DFT (PBEsol) predicts that α-AlNaO2 has a theoretical band gap of 4.92 eV. DFT (PBE) predicts that ordered Al0.75In0.25Sb (space group P-43m, No. 215) has a density of 4.477 g/cm³, a mean distance to the nearest neighbour of 2.725 Å, a lattice constant a of 6.327 Å, a mean distance from Al to its 4 nearest neighbours of 2.710 Å and a mean distance from In to its 4 nearest neighbours of 2.832 Å. DFT (PBE) predicts that the (0001) face of NiFe2 (space group P-3m1, No. 164) (12.3 Å thick) has a work function of 4.00 eV. PET-OMAD-S+D3(BJ) (machine-learned potential) predicts that β-Sn3N4 has a volume of 16.3 Å³/atom. DFT (PBEsol) gives a substitutional tellurium impurity at the iodine site in vacancy-ordered double perovskite PtRb2I6 (1 in every 24 substituted) (remark: doubtful) a mean distance from the doped site to its nearest neighbour of 2.740 Å. SCAN predicts that a neutral vacant carbon site in Ge2SiC (space group P3m1, No. 156) (periodic cell with 36 atoms) has a density of states within about 0.4 eV of the Fermi level of 0.146 states/eV per atom. PET-OMAD-S (machine-learned potential) predicts that the (11-20) face of Al2GaInP4 (space group R3m, No. 160) (5.9 Å thick) has a surface energy of 0.91 J/m2. PBE+D3(BJ) gives a freestanding sheet of Ga3Te2Se (space group Cm, No. 8) (number of layers: 2) a cleavage energy of 0.34 J/m2. DFT (PBEsol) gives In substituting for Sn (6-fold site) in Pd2AuSn2 (space group P3m1) (1 in 12) a lattice constant a of 4.453 Å, a lattice constant c of 5.563 Å, a mean distance from the doped site to its 6 nearest neighbours of 2.715 Å and a change in volume per atom of -0.259 %. r2SCAN+D3(BJ) gives a neutral vacant sulfur site (site 4 of 4) in ordered Mo0.75W0.25S2 (space group Imm2, No. 44) (periodic cell with 24 atoms) a mean outward shift of the defect site's first shell of neighbours of -0.036 Å and a largest shift of a host atom of 0.046 Å. rigid-ion Morse (force field) predicts that the (100) surface of ZrSiO4 (space group I-4m2) (3.8 Å film) has a surface energy of 1.64 J/m2. DFT (r2SCAN) gives the (11-20) face of CuNi (space group P-6m2, No. 187) (8.6 Å thick) (remark: doubtful: it includes the strain energy of another functional's geometry) a surface energy of 2.15 J/m2. DFT (PBEsol) gives a substitutional oxygen impurity at the nitrogen site (next to 3 Ge) in ordered Ge1.5Si1.5N4 (space group R3, No. 146) (1 in every 16 substituted) a theoretical widest gap near the Fermi level of 2.283 eV and a theoretical gap between filled and empty levels of 0.000 eV. DFT (PBEsol) predicts that a (010) slab of ordered NbAs1.5P0.5 (roughly 8 angstroms thick, using the ordered phase's crystallographic axes, outermost arsenic atoms replaced by silicon) has a work function of 4.28 eV. DFT (LDA) gives the (110) face of Ag2Mg (space group C2/m, No. 12) (5.9 Å thick) (remark: doubtful: it includes the strain energy of another functional's geometry) a surface energy of 1.14 J/m2. optB88-vdW predicts that PtTiSe4 (space group P-3m1, No. 164) has a formation energy of -0.77 eV/atom. DFT (PBEsol) gives a neutral vacant hafnium site in anatase HfO2 (periodic cell with 30 atoms) a net spin moment of the cell of 4 μB and a largest spin moment on one atom of 0.516 μB. DFT (LDA) gives Cd2ZnMg2O5 (space group Cm, No. 8) a mean electron effective mass of 0.17 m_e. DFT (r2SCAN) gives a substitutional nitrogen impurity at the oxygen site (next to 1 Sb and 1 Ta) in TaK2SbO6 (space group P4/mmm, No. 123) (16.7% N doping) a lattice constant a of 4.010 Å, a lattice constant c of 8.031 Å, a mean distance from the doped site to its 2 nearest neighbours of 2.013 Å and a change in volume per atom of 2.490 %. DFT (PBEsol) predicts that a substitutional selenium impurity at the sulfur site (site 3 of 6) in ordered Hg0.5Zn0.5S (space group Cm, No. 8) (1 in every 18 substituted) has a substitution energy of 0.11 eV. PET-OMat-S (machine-learned potential) gives TiHfGe2Si2 (space group F222, No. 22) a lowest optical phonon at the zone centre (negative if imaginary) of 103.8 cm⁻¹. DFT (PBE) gives zinc-blende ScN (space group F-43m, No. 216) a highest zone-centre vibration of the computed cell of 598.5 cm⁻¹. DFT (PBEsol) predicts that a neutral O vacancy (site 2 of 4) in Mg3ZnO4 (space group Pm) (32-atom cell, from the pure elements) has a formation energy of 5.45 eV. WC predicts that ordered Si0.625Ge0.375 (space group P-43m, No. 215) (remark: doubtful: it includes the strain energy of another functional's geometry) has an energy of mixing from Ge and Si in the Fd-3m structure of 14.72 meV/atom. r2SCAN+rVV10 predicts that Cd2Al3CrS8 (space group R-3m) has a bulk modulus of 91 GPa. rev-vdW-DF2 gives a sheet of BN (space group Fmm2) (2 layers) an ionization energy of 5.92 eV. DFT (PBEsol) gives ordered Ga0.25Al0.75N (space group Pm, No. 6) a formation energy of -1.29 eV/atom. In the lab, CdS (P63mc) shows an ionisation energy of 7.26 eV (photoemission). DFT (PBE) predicts that the (10-10) surface of wurtzite CdS (space group P63mc) (14.5 Å film) has an ionization energy of 5.96 eV. DFT (r2SCAN) predicts that As substituting for Se (site 1 of 4) in Cd3ZnSe4 (space group P3m1) (25% As) has a theoretical gap between filled and empty levels of 0.000 eV. DFT (PBEsol) gives the (110) face of TaTiGe2Si2 (space group F222, No. 22) (4.2 Å thick) a density of states within about 0.2 eV of the Fermi level of 0.451 states/eV per atom. HSE06@PBE predicts that the (110) face of zinc-blende SnC (H-terminated 7.2 Å slab) has an electron affinity of 2.15 eV. DFT (PBE) gives the (101) surface of KNi2S2 (space group I4/mmm) (11.0 Å film) a density of states within about 0.2 eV of the Fermi level of 0.999 states/eV per atom, a spin polarisation near the Fermi level of -23.52 % and a largest spin moment on one atom of 0.565 μB.